Computed values

hybrid DFT (HSE06) predicts that Ac<sub>2</sub>CaF<sub>4</sub>Te<sub>2</sub> (space group P-3m1, #164) has a calculated direct band gap of 3.70 eV, a calculated density of 6.78 g/cm3 and a formation energy ΔE<sub>cp</sub> relative to the most competing phases of 3 meV per atom.
r2SCAN+rVV10 predicts that Ba<sub>2</sub>RaSb<sub>2</sub> (space group Pnma, #62) has an average volume per atom of 45 Å³ per atom.
r2SCANh gives CsInO2 (space group R-3m) a calculated direct band gap of 3.59 eV, a calculated density of 6.90 g/cm3 and a formation energy ΔE<sub>cp</sub> relative to the most competing phases of 51 meV per atom.
hybrid DFT (HSE06) gives Bi<sub>5</sub>Lu<sub>2</sub>Pd<sub>5</sub>Sc<sub>3</sub> (space group I-4m2, #119) a calculated direct band gap of 0.25 eV.
DFT (r2SCAN) gives MoO11PU2 (space group I-4m2) (remark: the magnetic order is undecided) a magnetic moment of 0.1 μB/atom.
r2SCAN+U gives FeO<sub>5</sub>Sr<sub>4</sub> (space group Pmn2<sub>1</sub>, #31) an average volume per atom of 16 Å³ per atom.
DFT (PBE) predicts that EuIr4B4 (space group P42/n) has an average volume per atom of 13 Å³ per atom. In the lab, it shows a volume of 12.84 Å³/atom (diffraction).
DFT (PBE) gives Br<sub>10</sub>Pb<sub>7</sub>S<sub>2</sub> (space group Pm, #6) (spin-paired calculation) an average volume per atom of 35 Å³ per atom.
DFT (r2SCAN) predicts that AlBe<sub>4</sub>Pt (space group F-43m, #216) has an average volume per atom of 10 Å³ per atom.
r2SCAN+rVV10 gives Na2GeTeO6 (space group R3) an average volume per atom of 12 Å³ per atom. Experiment gives Na2GeTeO6 (P-31c) a volume of 11.96 Å³/atom (diffraction).
r2SCAN0 predicts that CaF<sub>6</sub>Zr (space group Ia-3, #206) has a magnetic moment of 0.0 μB/atom.
DFT (PBE) gives Ni<sub>2</sub>Sc<sub>2</sub>SnTe (space group C2, #5) a calculated density of 6.52 g/cm3, a cohesive energy E<sub>c</sub> of 4.69 eV atom⁻¹ and an electronic density of states at the Fermi level N(E<sub>F</sub>) of 0.05 per eV per atom.